Computed values

compound	symmetry	functional	remark	V/N [Å3/atom]	measured
Nb₄ZrHfC₂N₄	C2/m, no. 12	PBEsol	-	11.1	-
IrMoO₄	P2₁/c, no. 14	PET-OMat-S (machine-learned potential)	-	11.4	-
Sc2GaAlN4	P3m1	PET-MAD-S 1.6 (machine-learned potential)	-	12.6	-
In2GaAl2PAs4	Cm	PBE	-	25.2	-
Heusler FeCo₂Ge	-	MACE-MPA-0 (machine-learned potential)	-	11.8	-
Sn₈AuPt	C222, no. 21	PBE	-	25.6	-
Na2SeO4	Fddd	MACE-MPA-0+D3(BJ) (machine-learned potential)	-	14.0	volume = 13.94 Å³/atom (diffraction)
GeSiC	Imm2, no. 44	PBE+D3(BJ)	-	14.3	-
4H-Ag	P63/mmc	LDA	-	16.0	volume = 18.04 Å³/atom (diffraction)
BiTlSeTe	R3m, no. 160	PBEsol	-	31.2	-
AuAg	R-3m	PBE	-	18.0	-
ZnCd₄S₃Se₂	Cm, no. 8	r2SCAN	-	25.4	-
GeSb2Te4	R3m	r2SCAN+rVV10	-	31.3	-
Nb₂VTaO₁₀	Pm, no. 6	PBE	-	17.0	-
Cd₆SeSTe₄	P3, no. 143	r2SCAN	-	32.4	-
AlY₂N₃	R3, no. 146	PET-OMat-S+D3(BJ) (machine-learned potential)	-	15.0	-
Ni2Cu3	C2/m	EAM (force field)	-	11.5	-
InAl₂B₃Sb₆	Cm, no. 8	PET-OMat-S (machine-learned potential)	-	25.0	-
PdNi	R3̄m, no. 166	SevenNet-0 (machine-learned potential)	-	13.4	-
Ca2ZnCoSi4O12	C2	PBEsol	-	11.0	-
MgInPt2Zn2	Imm2	PET-MAD-S 1.6 (machine-learned potential)	-	16.4	-
HfGe₂SiO₈	Pm, no. 6	r2SCAN	-	9.7	-
ZnSnSb2	P-4m2	MACE-MPA-0 (machine-learned potential)	doubtful: it relaxed to a cell whose proportions differ from the given one's by over 8%	29.4	-
AlInPAs	I212121	PBE	-	24.8	-